- Mg4Zn3O7 [C2/m]: PBE formation energy from the elements -2.08 eV per atom
- TaS2 [R-3m]: PET-MAD-S 1.6 (machine-learned potential) (remark: doubtful: it includes the strain energy of another functional's geometry) formation energy from the elements -1.19 eV per atom; vs experiment: TaS2 (phase not stated): formation enthalpy = -84.6 kcal/mol, or -1.22 eV/atom (298 K)
- LuYIr6B4 [P6/mmm]: RPBE formation energy from the elements -0.68 eV per atom
- NiNb2S5 [Cmcm]: PBEsol (remark: doubtful: it includes the strain energy of another functional's geometry) formation energy from the elements -1.06 eV per atom
- ilmenite cobalt metatitanate: LDA (remark: doubtful: it includes the strain energy of another functional's geometry) formation energy from the elements -2.37 eV per atom; vs experiment: formation enthalpy = -291.5 kcal/mol (298 K)
- WMoS4 [Pmmn], 2D sheet, 1L nanosheet: PET-OMat-S+D3(BJ) (machine-learned potential) formation energy from the elements -0.89 eV per atom
- La2YNbO7 [Ama2]: MACE-MPA-0 (machine-learned potential) formation energy from the elements -3.45 eV per atom
- rosiaite-type calcium metaantimonate: PBE+D3 formation energy from the elements -1.78 eV per atom
- LaMnAs [P4/nmm]: PBEsol formation energy from the elements -0.70 eV per atom
- NaSr2LaTi4O12 [P-42m]: r2SCAN+rVV10 formation energy from the elements -3.45 eV per atom
- ScY2AlO6 [P-6m2]: PBEsol (remark: doubtful: it includes the strain energy of another functional's geometry) formation energy from the elements -3.50 eV per atom
- PtPdSi2 [Pmn2_1]: PET-MAD-S 1.6 (machine-learned potential) formation energy from the elements -0.62 eV per atom
- B1 hafnium mononitride: RPBE (remark: doubtful: it includes the strain energy of another functional's geometry) formation energy from the elements -1.70 eV per atom; vs experiment: formation enthalpy = -371 kJ/mol, or -1.92 eV/atom
- β-trisilicon tetranitride [P6_3/m]: PBE (remark: doubtful: it includes the strain energy of another functional's geometry) formation energy from the elements -1.10 eV per atom; vs experiment: formation enthalpy = -828 kJ/mol (powder, 298.15 K, fluorine combustion calorimetry)
- Pd4Se4Te3S [P1]: PBE formation energy from the elements -0.24 eV per atom
- TiWCN [P3m1]: r²SCAN (remark: doubtful: it includes the strain energy of another functional's geometry) formation energy from the elements -0.81 eV per atom
- Bi3Se4 [R-3m]: PBE+D3(BJ) formation energy from the elements -0.33 eV per atom; vs experiment: formation enthalpy = -204.5 kJ/mol, or -0.3028 eV/atom (powder, 298 K, EMF of concentration cells)
- GeSiO4 [Pmn2_1]: SevenNet-l3i5 (machine-learned potential) formation energy from the elements -2.08 eV per atom
- monoclinic NaOH [P21/m]: PBEsol formation energy from the elements -1.36 eV per atom; vs experiment: NaOH (α, Cmcm): formation enthalpy = -426.6 kJ/mol (298 K)
- BaSrAu10 [P6/mmm]: r²SCAN (remark: doubtful: it includes the strain energy of another functional's geometry) formation energy from the elements -0.46 eV per atom
- Cs4Pb4Br11Cl [Pm]: PBEsol formation energy from the elements -1.44 eV per atom
- Ni2Cu3 [I4/mmm]: PBEsol formation energy from the elements 0.02 eV per atom
- chalcopyrite silver indium diselenide: PBEsol (remark: doubtful: it includes the strain energy of another functional's geometry) formation energy from the elements -0.35 eV per atom; vs experiment: formation enthalpy = -241.8 kJ/mol
- ZrGe3O8 [P2/m]: PBE formation energy from the elements -1.92 eV per atom
- silver gallate (AgGaO2) [P3m1]: PBE (remark: doubtful: it includes the strain energy of another functional's geometry) formation energy from the elements -0.85 eV per atom
- rock-salt NbC [Fm-3m]: LDA (remark: doubtful: it includes the strain energy of another functional's geometry) formation energy from the elements -0.65 eV per atom; vs experiment: formation enthalpy = -138.9 kJ/mol (298 K)
- WMoTe4 [Pmma]: r²SCAN (remark: doubtful: it includes the strain energy of another functional's geometry) formation energy from the elements -0.18 eV per atom
- HfZrN2 [P-6m2]: rSCAN (remark: doubtful: it includes the strain energy of another functional's geometry) formation energy from the elements -1.91 eV per atom
- germanium monotelluride (GeTe) [Pnma]: PBEsol (remark: doubtful: it includes the strain energy of another functional's geometry) formation energy from the elements -0.09 eV per atom; vs experiment: GeTe (R3m): formation enthalpy = -7.8 kcal/mol (298 K)
- B2 HfOs: r²SCAN (remark: doubtful: it includes the strain energy of another functional's geometry) formation energy from the elements -0.76 eV per atom; vs experiment: formation enthalpy = -0.484 eV/atom
- Sn2Te3Se, sheet: r2SCAN+D3(BJ) formation energy from the elements -0.12 eV per atom
- In2GaB3N3P3 [P31m]: PET-MAD-S 1.6 (machine-learned potential) formation energy from the elements -0.35 eV per atom